First-principles data

With r²SCAN, we obtain for Se substituting for I (site 2 of 2) in a sheet of Bi2STeI2 (1 in 12) a computed widest gap near the Fermi level of 1.821 eV and a computed gap between filled and empty levels of 0.000 eV. Calculations on a cobalt-for-nickel substitution (next to 3 Ni, 6 Ru and 5 Si) in NiRuSi (P3m1, no. 156) (substituted fraction x = 1/12) with PET-OMat-S (machine-learned potential) yield a substitution energy of 0.04 eV. With r²SCAN-L, we obtain for Al₆AgCa (P4/mmm, no. 123) a density of states within about 0.4 eV of the Fermi level of 0.249 states/eV per atom. Calculations on a neutral Bi vacancy in Bi2Sb2SeTe5 (C2/m) (30-atom cell, from the pure elements) with r²SCAN+D3(BJ) (remark: doubtful: it includes the strain energy of another functional's geometry) yield a formation energy of 2.87 eV. With MACE-MPA-0 (machine-learned potential), we obtain for Cu5PdIn2SnSb (Pm) a volume of 17.9 Å³/atom. Calculations on the (100) RhTi₂Si₂ surface (P4/mbm, no. 127) (t_film = 12.2 Å) with PBEsol yield a work function of 4.20 eV. Calculations on a (001)-oriented film of WTa₂ (thickness ~10 Å, V replacing the outermost Ta atoms) with HSE06 yield a magnetic moment of 0.46 μB/atom. Calculations on rock-salt LaSe (Fm-3m) with r²SCAN yield a volume of 28.5 Å³/atom. In the lab, it shows a volume of 27.82 Å³/atom (diffraction). Calculations on a vanadium-for-tungsten substitution (site 2 of 2) in ordered Ta₀.₅Nb₀.₅WSe₄ (P3m1, no. 156) (substituted fraction x = 1/8) with r²SCAN+rVV10 (remark: doubtful: the cells may differ in a second way, such as a distortion that only some of them made, so their differences needn't come from the stated change) yield a density of states within about 0.4 eV of the Fermi level of 0.433 states/eV per atom. Calculations on a neutral Ta-on-Nb antisite (site 4 of 5) in TaNb14Rh (P4/mmm) (32-atom cell, from the pure elements) with vdW-DF2 (remark: doubtful: it includes the strain energy of another functional's geometry) yield a formation energy of 0.08 eV. Calculations on an indium-for-tin substitution in Sn₂SrCs₂S₄ (C2/m, no. 12) (substituted fraction x = 1/6) with r²SCAN yield a lattice constant a of 17.95 Å, a lattice constant b of 4.099 Å, a lattice constant c of 8.843 Å, a mean distance from the doped site to its 3 nearest neighbours of 2.619 Å and a change in volume per atom of -1.417 %. With HSE06, we obtain for a (001) film of Ba3Pd3Cu (about 15 Å thick (on the ordered crystal's own axes), with Rh for the outermost Pd) a work function of 2.56 eV. Calculations on ScYAs₂O₈ (I4̄m2, no. 119) with HSE06 yield a lattice constant a of 6.920 Å and a lattice constant c of 6.180 Å. Calculations on Ni₄Ti (I4/m, no. 87) with r²SCAN yield a volume of 11.3 Å³/atom. Calculations on a neutral Ga vacancy in Sc3ZnGa2 (P4/mmm) (24-atom cell, from the pure elements) with LDA (remark: doubtful: it includes the strain energy of another functional's geometry) yield a formation energy of 1.90 eV. With r²SCAN+SOC, we obtain for the (112̄0) ZnSnSbBi surface (R3m, no. 160) (t_film = 9.1 Å) a density of states within about 0.2 eV of the Fermi level of 0.157 states/eV per atom. With PBEsol+SOC, we obtain for the (101) Co₂PrB₂ surface (I4/mmm, no. 139) (t_film = 9.9 Å) a magnetic moment of 0.42 μB/atom. With r²SCAN+rVV10, we obtain for a neutral nickel vacancy defect (site 4 of 5) in Ni₁₂FeMn₃ (Cmmm, no. 65) (relative to the pure elements, supercell of 32 atoms) a formation energy of 2.25 eV. Calculations on a cadmium-for-bismuth substitution (next to 6 Te) in Bi₃Te₂S (P3̄m1, no. 164) (dopant: Cd, 16.7%) with HSE06+D3(BJ) yield a computed widest gap near the Fermi level of 0.250 eV and a computed gap between filled and empty levels of 0.000 eV. Calculations on GaAg₃Mg₄ (P4/mmm, no. 123) with AM05 yield a density of states within about 0.4 eV of the Fermi level of 0.297 states/eV per atom. With r²SCAN+SOC, we obtain for HfSc₄Y (Amm2, no. 38) a density of states within about 0.4 eV of the Fermi level of 1.445 states/eV per atom. Calculations on the (100) ordered AlP₀.₂Sb₀.₈ surface (I4̄, no. 82) (t_film = 4.7 Å) with HSE06 (remark: doubtful: it includes the strain energy of another functional's geometry) yield a surface energy of 0.93 J/m2. With HSE06, we obtain for a zinc-for-copper substitution in CuSrAs (P6₃/mmc, no. 194) (substituted fraction x = 1/8) a computed gap between filled and empty levels of 0.000 eV. Calculations on a neutral rhodium-on-hafnium antisite defect in SnNiRhHf (F4̄3m, no. 216) (relative to the pure elements, supercell of 32 atoms) with LAK (remark: doubtful: it includes the strain energy of another functional's geometry) yield a formation energy of 1.54 eV. With PBEsol, we obtain for IrV₉ (C2/m, no. 12) a lowest optical phonon at the zone centre (negative if imaginary) of 148.5 cm⁻¹. Calculations on the (010) surface of InAl2Sb3 (Imm2) (20.0 Å film) with TPSS yield an electron affinity of 4.08 eV. Calculations on an isolated sheet of RhClI₂ (C2/m, no. 12) (2 layers thick) with HSE06+D3 yield a mean distance to the nearest neighbour of 2.501 Å, a height between the outermost atoms of 9.609 Å and a mean spacing of the layers of 6.625 Å. Calculations on AgNi₂Zr₂ (P4/mbm, no. 127) with PBEsol yield a bulk modulus of 150 GPa. Calculations on a neutral strontium vacancy defect (12-fold site) in YSrO (P1̄, no. 2) (relative to the pure elements, supercell of 36 atoms) with SevenNet-0 (machine-learned potential) yield a formation energy of 0.37 eV. With LDA, we obtain for CuIrBa₂O₆ (Fm3̄m, no. 225) a density of states within about 0.4 eV of the Fermi level of 0.928 states/eV per atom, a spin polarisation near the Fermi level of -0.38 % and a largest spin moment on one atom of 0.092 μB. With r²SCAN, we obtain for the (110) Al₂Co₃Mg surface (P4/mmm, no. 123) (t_film = 6.1 Å) a computed band gap of 0.00 eV. With HSE06, we obtain for AlFeRuTa (F4̄3m, no. 216) a computed smallest direct gap of 1.364 eV and a hole mass (harmonic mean over directions) of 0.434 m_e.